We ran HSE06+D3(BJ) on beta-oxalic acid (C2H2O4) (at 3 GPa) and found that its V/N is 8.4 Å^3/atom. Experiment gives C2H2O4 (P21/c) at ambient pressure a volume of 9.65 Å³/atom (192 K, diffraction). When PbSe (space group I4/mmm) (at 2 GPa) is calculated with LDA, the calculated electronic band gap is 0.23 eV. In the lab, PbSe (phase not stated) at ambient pressure shows a band gap of 0.27 eV (bulk). We ran r2SCAN on Ta3W4Ru (space group Pmm2) and found that its intrinsic resistivity at 300 K is 51.1 μΩ·cm. When Ir4Pt2NiRhAl4 (space group I4mm) is calculated with vdW-DF3-opt1, the V/N is 13.7 Å^3/atom. When Al2ScSn (space group P4/mmm) (on the lattice of Mg2ScSn) is calculated with WC+SOC, the electronic DOS in a window of about ±0.2 eV centered on the Fermi energy is 0.544 states/eV per atom. We ran r2SCAN on indium orthoarsenate (space group Cmcm) and found that its hole effective mass m_h* harmonically averaged over directions is 1.691 m0. We ran LDA on Y2ScPt6Pd3 (space group C2/m) (-0.75% biaxial strain in the (010) plane) and found that its calculated electronic band gap is 0.00 eV. We ran r2SCAN+D3(BJ) on Ga4S4TeSe (space group Imm2) (remark: doubtful: it includes the strain energy of another functional's geometry) and found that its ΔH_f is -0.78 eV/atom. We ran r2SCAN+rVV10 on nickel tungsten oxide (space group P2/c) (remark: not the ground state) and found that its maximum site-projected spin moment is 1.692 μB. In experiments on it, the ordered moment is 2.25 μB (single crystal, for Ni, single-crystal neutron diffraction). We ran HSE06 on MoCo (space group Pmma) and found that its V/N is 12.4 Å^3/atom. We ran HSE06 on MnPd3 (space group R-3m) and found that its net magnetic moment μ is 1.28 Bohr magnetons per atom. When Be3CdZn2Te6 (space group P3m1) is calculated with OFR2, the hole effective mass m_h* harmonically averaged over directions is 0.402 m0.